Calculated properties

We ran HSE on SiC (silicon carbide) (space group P3m1) (biaxially strained by -1% in the (11-20) plane) and found that its computed energy band gap is 2.5 eV. When unstrained SiC (3C) is measured, the band gap is 2.3 eV (indirect; same value listed for 0 K and room temperature). When a freestanding sheet of Ga2Te3 (gallium(III) telluride) (in the Sb2Te3 lattice) is calculated with PBEsol+D3 (remark: doubtful: the gap is so narrow that the bands may be crossed or inverted), the computed energy band gap is 0.1 eV. We ran HSE on RbMgAuTe2 (space group Cmme) and found that its computed energy band gap is 2.8 eV. When C4H5NO4Se (space group P-1) (in the C4H5NO4S lattice) is calculated with HSE06+D3(BJ), the computed energy band gap is 4.6 eV. We ran RS-DDH on BeMnSe2 (space group I-42d) and found that its computed energy band gap is 3.4 eV. When KNa2YCl6 (space group R3) (biaxially strained by -1.5% in the (0001) plane) is calculated with r²SCAN, the computed energy band gap is 5.9 eV. We ran GGA-PBEsol on SrRuO3 (SRO) (space group I4/mcm) (at 3 GPa) and found that its computed energy band gap is 0.0 eV. Experiment gives SrRuO3 (Pnma) at ambient pressure a band gap of 0 eV (a metal, no gap). We ran optB88-vdW on Pb3Cd2S5 (space group I4/mmm) and found that its computed energy band gap is 0.5 eV. When Hf4MoN4 (space group I4/m) (in the Hf4ZrN4 lattice) is calculated with rVV10, the computed energy band gap is 0.0 eV. When Ca2WInO6 (space group Fm-3m) (at 8 GPa) is calculated with LAK, the computed energy band gap is 0.0 eV. When La2Sc3GaN6 (space group Pm) (on the lattice of Y2Sc3GaN6) is calculated with evGW@r2SCAN, the computed energy band gap is 0.5 eV. We ran GW (G0W0@HSE06) on BaSrTi2Sn4O12 (space group I4mm) (biaxially strained by +1% in the (001) plane) and found that its computed energy band gap is 3.2 eV. When Ni3Au2CuSn2 (space group Pm) is calculated with HSEsol, the computed energy band gap is 0.0 eV. When Y2SnTe4 (space group P-1) (C2/m site ordering) is calculated with r²SCAN, the computed energy band gap is 0.7 eV. We ran GGA-PBEsol on KCu4S3 (space group P4/mmm) (-1% biaxial strain in the (001) plane) and found that its computed energy band gap is 0.0 eV. Experimentally, unstrained KCu4S3 (P4/mmm) has a band gap of 0 eV (metallic, no gap). We ran RS-DDH on C31H19N3 (space group Cc) (at 4.5 GPa) and found that its computed energy band gap is 3.6 eV. We ran r2SCAN+SOC on Mn2S3 (manganese(III) sulfide) (space group R-3c) (at 6 GPa) and found that its computed energy band gap is 0.0 eV. When TaIr2Al5 (space group I4/mmm) is calculated with HSE, the computed energy band gap is 0.0 eV. We ran GGA-PBEsol on Re3Pd5 (space group P2/m) (on the lattice of Mn3Pd5) and found that its computed energy band gap is 0.0 eV. When Ti2SnPtS8 (space group P3m1) (-2.4% biaxial strain in the (0001) plane) is calculated with GW (G0W0@HSE06), the computed energy band gap is 1.0 eV. We ran HSE on Ta3Ti3WIr5 (space group Cmm2) (at 2.5 GPa) and found that its computed energy band gap is 0.0 eV. When monoclinic indium germanate is calculated with HSE, the computed energy band gap is 3.9 eV. Experimentally, it has a band gap of 4.43 eV. We ran HSE on Ag2TiGaO4 (space group C2/m) and found that its computed energy band gap is 0.0 eV. We ran HSE on BaAl2TiO6 (space group R3) (ordered, space group R3, 67% unlike pairs) and found that its computed energy band gap is 5.2 eV. When Na4BaAs2 (space group R-3m) is calculated with HSE12, the computed energy band gap is 1.4 eV. We ran evGW0@PBEsol on rhombohedral BiAlO3 (space group R3c) (biaxially strained by +2% in the (10-10) plane) (remark: doubtful: the step to a band edge, which was taken from another method's bands, may not hold here) and found that its computed energy band gap is 4.0 eV. When Cs4Mg2Cd2BiSb3 (space group Fmm2) (at 1.5 GPa) is calculated with vdW-DF2 (remark: doubtful: the gap is so narrow that the bands may be crossed or inverted), the computed energy band gap is 0.1 eV. When BaSe (barium selenide) (space group P6_3/mmc) is calculated with GW (G0W0@HSE06), the computed energy band gap is 3.1 eV. In experiments on BaSe (Fm-3m), the band gap is 3.7 eV. When Ba2HgMoO6 (space group Fm-3m) is calculated with HSE, the computed energy band gap is 3.4 eV. We ran rMS-RPBEl on PtPd3Fe4 (space group I4/mmm) ((100)-layered antiferromagnetic order) and found that its computed energy band gap is 0.0 eV. We ran B3PW91 on Be2Cd3SSe4 (space group I-4m2) and found that its computed energy band gap is 2.3 eV. When MoPd2Ag (space group P4/mmm) (at 16 GPa) is calculated with PBEsol+DMFT, the computed energy band gap is 0.0 eV.